Calculated properties

formula  symmetry  system  experiment  functional  remark  result
zinc blende gallium(III) nitride  #216  -  electron mass 0.15 m_e (zincblende)  SCAN  -  m_e* 0.16 mₑ
orthorhombic iridium nickel silicide IrNiSi2  #31  -  -  GGA-PBE  -  volume 13.5 Å^3/atom
tetragonal intermetallic ThGa2  #141  +0.8% biaxial strain in the (001) plane  unstrained ThGa2 (I41/amd): volume 21.95 Å³/atom (diffraction)  r²SCAN  -  volume 22.4 Å^3/atom
tetragonal SnSi4C5  #119  -1.5% biaxial strain in the (100) plane  -  PET-OMAD-S (machine-learned potential)  -  strain energy 7.834 meV per atom; average of the two in-plane principal stresses (tension taken as positive) -7.443 GPa
trigonal manganese tantalum phosphide MnTaP2  #164  on the lattice of MnVP2  -  GGA-PBE  -  DOS within ~0.2 eV of E_F 0.511 states/eV per atom; mean Fermi speed 3.528 10⁵ m/s; spin polarization near the Fermi level -3.57 %; maximum atom-resolved spin moment 1.617 μB
cubic NaBiHfTiO6  #216  -  -  r²SCAN  doubtful  orientationally averaged effective hole mass (harmonic average) 1.598 mₑ
tetragonal hafnium titanium silicide HfTi2Si2  #139  on the lattice of HfNi2Si2  -  WC  -  DOS within ~0.2 eV of E_F 0.629 states/eV per atom
monoclinic zirconium titanium nitride ZrTi2N3  #12  C2/m order  -  GGA-PBEsol  -  volume 10.2 Å^3/atom
rhombohedral cesium chromium platinum fluoride Cs4CrPtF12  #166  -  -  PET-OMat-S (machine-learned potential)  -  Voigt–Reuss–Hill shear modulus 5.70 GPa; VRH Young's modulus 15.08 GPa; elastic tensor component C11 22.40 GPa; elastic tensor component C12 10.71 GPa; elastic tensor component C13 10.11 GPa; elastic tensor component C33 21.81 GPa
monoclinic intermetallic MnFe2Co  #10  +2% biaxial strain in the (001) plane  -  GGA-PBE  -  lattice constant a 2.509 Å; b lattice parameter 4.081 Å; lattice constant c 4.625 Å; ρ 8.026 g/cc; mean nearest-neighbor separation 2.426 Å; minimum distance from Fe to its nearest neighbors 2.416 Å
Nb3MoS2Se6  P3m1  -  -  LDA  doubtful: it includes the strain energy of another functional's geometry  formation energy -0.91 eV per atom
orthorhombic barium manganese aluminum oxide Ba2MnAlO5  #74  -  -  PBE+U  -  volume 14.8 Å^3/atom
orthorhombic hafnium vanadium titanium oxide HfVTi2O8  #65  on the lattice of HfNbTi2O8  -  GGA-PBEsol  -  net spin moment 0.08 μB/atom
rhombohedral intermetallic CoPtCu4  #166  -  -  LDA  -  net spin moment 0.26 μB/atom
nickel(II) chloride  -  atomically thin sheet, +2.4% biaxial strain in its plane  -  r²SCAN  without LO-TO splitting  highest phonon wavenumber at q = 0 (without LO–TO splitting) 277 cm^-1
orthorhombic intermetallic IrCuAl4  #65  -  -  GGA-PBEsol  -  ρ 6.083 g/cc; mean nearest-neighbor separation 2.529 Å; lattice constant a 5.433 Å; b lattice parameter 8.518 Å; lattice constant c 4.290 Å; ⟨d⟩ from the Ir site to its 10 NNs 2.571 Å
cubic nickel  #225  -  shear modulus 79 GPa (soft-annealed), Young's modulus 206 GPa (293 K), C11 245 GPa (fcc)  r²SCAN  -  DOS within ~0.2 eV of E_F 1.224 states/eV per atom; mean Fermi speed 3.556 10⁵ m/s; spin polarization near the Fermi level -77.11 %; Voigt–Reuss–Hill shear modulus 108.8 GPa; VRH Young's modulus 279.7 GPa; elastic tensor component C11 309.8 GPa
CdZrF6  R-3m  -  -  SevenNet-l3i5 (machine-learned potential)  -  lowest optical phonon frequency at Γ (imaginary shown as negative) -143.0 cm^-1
tetragonal rubidium lead cadmium fluoride Rb2PbCdF6  #123  -  -  PET-MAD-S 1.6 (machine-learned potential)  -  lowest optical phonon frequency at Γ (imaginary shown as negative) -104.1 cm^-1
monoclinic zirconium titanium oxide ZrTi3O8  #3  -  -  rigid-ion Morse (force field)  -  lowest optical phonon frequency at Γ (imaginary shown as negative) 203.2 cm^-1
monoclinic lithium tantalum niobium oxide Li2TaNbO6  #5  +1% uniaxial strain along [010]  -  WC  -  computed lowest direct bandgap 3.687 eV
orthorhombic AlB2N3  #36  at 8 GPa  -  GLLB-SC  -  orientationally averaged effective hole mass (harmonic average) 1.163 mₑ
cubic intermetallic FeIr3  #221  -  -  r²SCAN+rVV10  not the ground state  elastic tensor component C44 222.0 GPa; maximum atom-resolved spin moment 3.246 μB; ν_VRH 0.280; speed of sound (longitudinal, polycrystalline) 5.312 km s⁻¹; polycrystalline shear wave velocity 2.935 km s⁻¹; elastic Debye temperature θ_D 406.9 K
GeBi2Te4  -  atomically thin sheet, +0.5% biaxial strain in its plane  -  r²SCAN  doubtful  IP 4.74 eV